With SevenNet-0 (machine-learned potential), we obtain for Nb3MoO8 (Cmmm) ((100) biaxial strain, ε∥ = -3%, ε⊥ = 0) a strain energy of 39.01 meV atom⁻¹ and an average in-plane stress (tensile positive) of -18.61 GPa.
Calculations on a 2D sheet of HfTiS2Se2 (in-plane strain: -0.8%, biaxial) with DFT (r2SCAN) yield an ionization potential of 5.8 eV.
Calculations on LaCuAl3 (I4mm) with rev-vdW-DF2 yield a computed energy band gap of 0.0 eV.
Calculations on Ga2AlPAs2 (Imm2) (uniaxially strained by +1.2% along [001]) with DFT-LDA yield a V/N of 22 Å³/atom.
With PET-OMAD-S (machine-learned potential), we obtain for VTaSiGe (Pmm2) (at a pressure of 16 GPa) a V/N of 14 Å³/atom.
Calculations on Li2PbMgAsPO8 (P3) with MACE-MPA-0 (machine-learned potential) yield a V/N of 12 Å³/atom.
With DFT (PBE), we obtain for rock-salt PbTe (uniaxially strained by -0.75% along [111]) a strain energy of 0.236 meV atom⁻¹ and a longitudinal stress in uniaxial tension (+) or compression (−) of -0.280 GPa.
Calculations on CoCu2In (P4/mmm) with revTPSS (remark: doubtful: it includes the strain energy of another functional's geometry) yield a formation enthalpy of 0.1 eV/atom.
With DFT (PBE), we obtain for TiTa2Si6 (C222) (uniaxially strained by -3% along [010], zero transverse strain) a mean NN distance of 2.560 angstrom, a minimum first-shell distance around Si of 2.538 angstrom and a longest center-to-vertex distance in the Si coordination polyhedron of 2.809 angstrom.
With HSE06@PBE, we obtain for ordered Mg0.5Zn0.5O (Pmm2) (chemically ordered, P-4m2) a computed energy band gap of 3.7 eV. In experiments on Mg0.5Zn0.5O (alloy), the band gap is 4.5 eV (film).
With revPBE, we obtain for Hf2TiMoSi4 (Pmmm) a N(E) within ~0.2 eV of EF of 0.601 states/eV per atom.
With MACE-MPA-0 (machine-learned potential), we obtain for Fe4GeSi3 (R3) a GH of 117.2 GPa, an aggregate Young's modulus Y (VRH) of 286.6 GPa, a C11 of 331.3 GPa, a C12 of 103.0 GPa, a C13 of 91.36 GPa and a C33 of 318.9 GPa.
With PET-OMat-S (machine-learned potential), we obtain for MoSiC2 (P3m1) a V/N of 12 Å³/atom.
Calculations on hercynite (FeAl2O4) (uniaxially strained by +1% along [110]) with DFT (PBE) yield a magnetization M of 0.0 μB per atom.
Calculations on Li2BeSiO4 (Pc) with DFT (PBEsol) yield a computed energy band gap of 6.0 eV.
With MS2, we obtain for a 2D sheet of GeSb2Te4 (remark: doubtful) an electron affinity of 4.7 eV.
With DFT (PBE), we obtain for Au2PbSb2 (Cmcm) (remark: without LO-TO splitting) a highest optical phonon frequency at Γ of 208 cm-1.
With GFN1-xTB (tight binding), we obtain for ordered PbSe0.5Te0.5 (R-3m) ((0001) biaxial strain, ε∥ = +1%, ε⊥ = 0) (remark: without LO-TO splitting) a highest optical phonon frequency at Γ of 164 cm-1.
Calculations on Ta2Nb3N5 (R-3m) (at 5 GPa) with DFT (PBEsol) yield a computed energy band gap of 0.0 eV.
With rev-vdW-DF2, we obtain for LaTa3O9 (C2/m) (uniaxially strained by +2% along [010]) (remark: doubtful) a me* of 0.47 m_0.
With HSE06@PBE, we obtain for α-Ga2O3 (R-3c) (biaxially strained by -0.8% in the (0001) plane) a computed energy band gap of 4.5 eV. Measurements on unstrained Ga2O3 (α, corundum, R-3c) find a band gap of 5.1 eV.
Calculations on Sr2TiSnO6 (Fm-3m) (at a pressure of 4.5 GPa) with DFT (PBE) yield a V/N of 13 Å³/atom.
With DFT (PBEsol), we obtain for GaFe3O6 (R3) (on the lattice of InFe3O6) a maximum site-projected spin moment of 3.789 μB.
With revPBE, we obtain for GaAl3N4 (P3m1) a computed energy band gap of 3.2 eV. In experiments on Al0.75Ga0.25N (alloy, wurtzite, P63mc), the band gap is 5.25 eV (film, 300 K, deep-UV photoluminescence).